Simulation summary

formula, symmetry, case, theory, remark, result, experiment
tetragonal MgTaN2, "I41/amd, #141", (001) facet, r2SCAN meta-GGA, -, vacuum work function 2.63 eV, -
SrO, P63/mmc, -, HSE06 hybrid DFT, -, theoretical smallest direct gap 4.03 eV; theoretical energy gap including spin-orbit interaction 4.03 eV; density ρ 4.26 g/cm³; formation energy with respect to competing phases 63 meV/atom, "SrO (Fm-3m): band gap = 5.8 eV; SrO (NaCl type, Fm-3m): smallest direct gap = 5.79 eV (single crystal, 2 K, direct gap at X point); SrO (cubic, Fm-3m): density = 5.05 g/cm³"
hexagonal Nb7Ru6B8, "P6/m, #175", neutral missing Nb atom (v_Nb), r2SCAN meta-GGA, -, change in net magnetic moment per vacancy 0.00 μ_B, -
rhombohedral ordered Sn0.5Ge0.5Te, "R3m, #160", -, r2SCAN+rVV10, -, G 24 GPa; Young's modulus of elasticity 58 GPa, -
monoclinic Ga2Se5, "C2/m, #12", -, HSE06 hybrid DFT, -, band gap E_g of an isolated single layer at the HSE06 level 2.26 eV, -
cubic ZrOSe, "P213, #198", -, r2SCAN+rVV10, -, density ρ 6.25 g/cm³; formation energy with respect to competing phases 15 meV/atom; cohesive energy per atom 6.51 eV/atom, -
monoclinic CsRbWMo2Tc3Sb3Se3, "P21/m, #11", -, r2SCAN+rVV10, -, formation energy with respect to competing phases 50 meV/atom; cohesive energy per atom 4.67 eV/atom; density of states at the Fermi level 0.31 per eV per atom, -
triclinic Bi12PdTa3O27F, "P1, #1", -, HSE06 hybrid DFT, -, formation enthalpy -1.53 eV/atom, -
Ti9C6Sb2, P-31m, -, r2SCAN meta-GGA, -, average volume per atom 13.7 Å³/atom, -
orthorhombic ScRhO3, "Ibca, #73", -, HSEsol, -, theoretical bandgap energy 2.28 eV, -
tetragonal SiSe2, "I-42d, #122", -, HSE06 hybrid DFT, -, average volume per atom 83.1 Å³/atom, SiSe2 (Ibam): volume = 28.28 Å³/atom (diffraction)
PdHfTi2S6, R-3, -, r2SCAN meta-GGA, -, G 34 GPa; Young's modulus of elasticity 87 GPa, -
orthorhombic Li5BiMgSn5O16, "C2221, #20", "(110) facet, on: anion", r2SCAN meta-GGA, -, energy of adsorption E_ad of H bound to an anion -1.67 eV, -
pyrochlore Pb2Ta2O7, "Fd-3m, #227", (210) facet, r2SCAN+rVV10, perhaps lowered by a distortion, surface formation energy 1.13 J m⁻², -
Sc3Hf4Ge6Te, Pmmn, -, r2SCAN+rVV10, -, density ρ 8.71 g/cm³; formation energy with respect to competing phases 43 meV/atom; cohesive energy per atom 5.58 eV/atom; density of states at the Fermi level 0.43 per eV per atom, -
monoclinic Y2Be2SiO7, "C2/c, #15", -, r2SCAN meta-GGA, -, average volume per atom 10.4 Å³/atom, Y2Be2SiO7 (P-421m): volume = 10.50 Å³/atom (diffraction)